compound  symmetry  observed  method  V/N [Å3/atom]
ZnLi  Pm-3m  ZnLi (Fd-3m): volume 15.14 Å³/atom (diffraction)  PET-OMat-S (machine-learned potential)  15
Cd5S4Se  R3m  -  PET-OMat-S (machine-learned potential)  27
ZrAuCsN2  P-4m2  -  GGA-PBEsol  21
In3AsSb2  Imm2  -  PET-OMat-S (machine-learned potential)  34
In3PSbAs  Pmm2  -  SevenNet-l3i5 (machine-learned potential)  31
Rb2SnBr4Cl2  I4/mmm  -  SevenNet-l3i5 (machine-learned potential)  35
rutile germanium(IV) oxide  -  volume 9.22 Å³/atom (diffraction)  MACE-MPA-0 (machine-learned potential)  10
Al4Ni11Cu  Pm-3m  -  EAM (force field)  12
Al3B3N3Sb2P  P-62m  -  PBE+D3(BJ)  15
GaAlTaScSi2  C2  -  GGA-PBE  17
TaScS6  Pm  -  rev-vdW-DF2  19
Al4GeO8  C2/m  -  GGA-PBE  10